Computed values

Compound	Space group	Case	Theory	Remark	Result	measured
orthorhombic Ta<sub>2</sub>O<sub>5</sub> (tantala)	Cmmm	-	DFT-r2SCAN	-	E<sub>form</sub> -3.07 eV/atom	Ta2O5 (phase not stated): formation enthalpy = -2100 kJ/mol (298 K)
monoclinic ZrTiSe<sub>4</sub>	P2/m	-	PBE+D2	doubtful: it includes the strain energy of another functional's geometry	E<sub>form</sub> -1.19 eV/atom	-
trigonal InGaN<sub>2</sub>	P3m1	(11-20) slab, 5.0 Å slab	HSE06@PBE	-	calculated direct gap E<sub>g</sub>,dir 1.592 eV	In0.5Ga0.5N (alloy, wurtzite, P63mc): band gap = 1.75 eV (film, 295 K, optical absorption)
monoclinic HfVSe<sub>4</sub>	P2/m	-	PBE+D3(BJ)	-	lattice parameter a 5.927 Å; unit cell dimension b 3.535 Å; lattice parameter c 6.145 Å; crystal density 7.033 g/cc; average nearest-neighbor distance 2.552 Å; conventional unit cell angle β 90.11 degrees	-
orthorhombic MgZn<sub>3</sub>O<sub>4</sub>	Amm2	(010) slab, 11.9 Å slab	HSE06@PBE	doubtful: the step to a band edge, which was taken from another method's bands, may not hold here	work function φ 6.24 eV	-
MgO (magnesium oxide)	-	(001) slab, 12.8 Å slab	DFT-PBE	-	electron affinity (EA) 1.65 eV	MgO (Fm-3m): electron affinity = 1.2 eV
zinc-blende GaN	F-43m	(110) surface, 7.9 Å film	HSE06@PBE	-	E<sub>vac</sub> − E<sub>VBM</sub> 6.63 eV	GaN (P63mc): ionisation energy = 7.5 eV (p-type; sum of electron affinity and band gap)
MgCd2HgSe4	Cm	(010) surface, 6.4 Å film	HSE06@PBE	-	calculated direct gap E<sub>g</sub>,dir 2.309 eV	-
monoclinic TaNb<sub>3</sub>P<sub>4</sub>	Cm	-	DFT-PBEsol	doubtful	Voigt–Reuss–Hill shear modulus 98.30 GPa; VRH Young's modulus 254.4 GPa; Hill-averaged Poisson ratio 0.294	-
trigonal CoPdNi	P3m1	Ag-on-Ni substitution, 25% Ag doping	DFT-r2SCAN	-	density of states N(E) averaged over approximately E<sub>F</sub> ± 0.4 eV 0.933 states/eV per atom; spin polarization around the Fermi energy -69.60 %; net spin magnetic moment per cell 11.14 Bohr magnetons; max. atomic spin moment m<sub>s</sub> 2.066 Bohr magnetons	-
hexagonal Gd2O3	P-3m1	(0001) surface, 11.7 Å film	HSE06+D3(BJ)	-	magnetization M 2.80 μ_B/atom	-
orthorhombic Co<sub>2</sub>Cu<sub>3</sub>	Immm	(001) slab, 18.4 Å slab	DFT-PBEsol	-	work function φ 4.84 eV	-